First-principles data

[PBEsol] SY4 [R-3m, No. 166] (remark: without LO-TO splitting): maximum zone-center phonon frequency (no LO-TO splitting) = 318 cm^-1
[r2SCAN+D3(BJ)] AsCoO4 [C2/m, No. 12] (remark: without LO-TO splitting): maximum zone-center phonon frequency (no LO-TO splitting) = 689 cm^-1
[r²SCAN] AgF6GeTl [P312, No. 149] (remark: without LO-TO splitting): maximum zone-center phonon frequency (no LO-TO splitting) = 599 cm^-1
[MACE-MPA-0 (machine-learned potential)] InNiPdSc [F-43m, No. 216] (remark: without LO-TO splitting): maximum zone-center phonon frequency (no LO-TO splitting) = 190 cm^-1
[PBEsol] AgF6PbRb [P312, No. 149] (remark: without LO-TO splitting): maximum zone-center phonon frequency (no LO-TO splitting) = 465 cm^-1
[PET-OMAD-S (machine-learned potential)] BaCa3Ge4Zn4 [C2/m, No. 12], -0.8% [001] uniaxial strain (remark: without LO-TO splitting): maximum zone-center phonon frequency (no LO-TO splitting) = 239 cm^-1
[HSE06] CuGeNb2 [P4/mmm, No. 123] (remark: without LO-TO splitting): maximum zone-center phonon frequency (no LO-TO splitting) = 275 cm^-1
[r²SCAN] CdMg2O4Zn [P3m1, No. 156] (remark: without LO-TO splitting): maximum zone-center phonon frequency (no LO-TO splitting) = 641 cm^-1
[PBEsol] As3Ga8PSb4 [R3m, No. 160] (remark: without LO-TO splitting): maximum zone-center phonon frequency (no LO-TO splitting) = 342 cm^-1
[PBEsol] AlGa2P2Sb [Cm], -1% biaxial strain in the (100) plane (remark: without LO-TO splitting): maximum zone-center phonon frequency (no LO-TO splitting) = 431 cm^-1
[PBEsol] ordered Mg0.5Zn0.5Se [R-3m, No. 166] (remark: without LO-TO splitting): maximum zone-center phonon frequency (no LO-TO splitting) = 270 cm^-1
[PET-MAD-S 1.6 (machine-learned potential)] BGa3In2P6 [Pmm2, No. 25] (remark: without LO-TO splitting): maximum zone-center phonon frequency (no LO-TO splitting) = 626 cm^-1
[r²SCAN] CdMgS7Zn5 [Cm, No. 8] (remark: without LO-TO splitting): maximum zone-center phonon frequency (no LO-TO splitting) = 377 cm^-1
[r²SCAN] TaRu3 [P63/mmc] (remark: without LO-TO splitting): maximum zone-center phonon frequency (no LO-TO splitting) = 230 cm^-1
[MACE-MPA-0 (machine-learned potential)] AlRhTa [Imma, No. 74] (remark: without LO-TO splitting): maximum zone-center phonon frequency (no LO-TO splitting) = 448 cm^-1
[PBEsol] Co2Ga2Ge [P-3m1, No. 164] (remark: without LO-TO splitting): maximum zone-center phonon frequency (no LO-TO splitting) = 283 cm^-1
[Stillinger-Weber (force field)] Cd3SSe3TeZn2 [Cm, No. 8], +1% [010] uniaxial strain (remark: without LO-TO splitting): maximum zone-center phonon frequency (no LO-TO splitting) = 403 cm^-1
[PBEsol] 4H-CSi, +3% shear, axes [0001] and [1-100] (remark: without LO-TO splitting): maximum zone-center phonon frequency (no LO-TO splitting) = 908 cm^-1 [experimental value: unstrained CSi (3C (zinc blende), F-43m): highest zone-centre phonon 797.5 cm⁻¹ (292 K, FTIR reflectance)]
[r²SCAN] CsMgBeBr5 [P1] (remark: without LO-TO splitting): maximum zone-center phonon frequency (no LO-TO splitting) = 550 cm^-1
[rVV10] CdI4Nb [C2/m, No. 12] (remark: without LO-TO splitting): maximum zone-center phonon frequency (no LO-TO splitting) = 197 cm^-1
[PET-OMAD-S (machine-learned potential)] AsCa2Cs2Sb [P4mm, No. 99] (remark: without LO-TO splitting): maximum zone-center phonon frequency (no LO-TO splitting) = 205 cm^-1
[PBEsol] IrNb2Ti3 [R-3m, No. 166], with the lattice vectors of Zr2Ti3Ir (remark: without LO-TO splitting): maximum zone-center phonon frequency (no LO-TO splitting) = 370 cm^-1
[PBEsol] AsNiTe [Pmn21, No. 31] (remark: without LO-TO splitting): maximum zone-center phonon frequency (no LO-TO splitting) = 244 cm^-1
[r²SCAN] CaGa2O4 [P21/m, No. 11] (remark: without LO-TO splitting): maximum zone-center phonon frequency (no LO-TO splitting) = 673 cm^-1